Calculated properties

At the DFT (PBEsol) level, intermetallic Fe3Mn in P2/m shows an avg. NN distance at the Mn site (8 neighbors) of 2.416 angstrom.
At the LDA (VWN) level, Ti5Ni3 in P4/mmm (+2.4% biaxial strain in the (001) plane) shows a density of electronic states g(E) within roughly 0.2 eV on either side of the Fermi level of 1.126 states/eV per atom.
At the LAK level, intermetallic TaW3 in Immm (-3% (100) biaxial strain) shows a theoretical band-gap energy of 0.0 eV.
At the RS-DDH level, ordered Ti0.5Zr0.5O2 in C2/m (+3% uniaxial strain parallel to [001]) shows a theoretical band-gap energy of 5.0 eV. In the lab, unstrained Ti0.5Zr0.5O2 (alloy, Pbcn) shows a band gap of 3.65 eV (diffuse reflectance at room temperature).
According to B1WC, HfSn2SSe5 in P3m1 (ε = +1.5% along [1-100], all other strain components zero) has a theoretical band-gap energy of 1.4 eV.
According to r2SCAN+D3(BJ)-ATM, Li3AgI4 (lithium silver iodide) in Pc has a theoretical band-gap energy of 3.5 eV.
At the BEEF-vdW level, intermetallic TiCo in Pm-3m (-1% (110) biaxial strain) shows a net magnetization of 0.4 Bohr magnetons per atom.
At the rVV10 level, VMnFeGa in F-43m (+3.6% uniaxial strain along [111], other dimensions held) shows an atomic orbital magnetic moment (most magnetic element) of 0.033 Bohr magnetons, a strain energy per atom of 16.97 meV/atom and a uniaxial normal stress (compression negative) of 11.76 GPa.
According to HSE06 hybrid DFT, La2Au3Al4Ge (lanthanum gold aluminum germanide) in P-4m2 has a theoretical band-gap energy of 0.0 eV.
At the SCAN+rVV10 level, CdSrSc4O8 (cadmium strontium scandium oxide) in P-31m shows a formation enthalpy of -3.0 eV/atom.
At the DFT-LDA level, intermetallic PdPtAuZn in I4/mmm shows a density of electronic states g(E) within roughly 0.2 eV on either side of the Fermi level of 0.334 states/eV per atom.
At the HSE06 hybrid DFT level, Mg2Ge5ZnO8 in P4mm (at 1 GPa) shows a theoretical band-gap energy of 1.3 eV.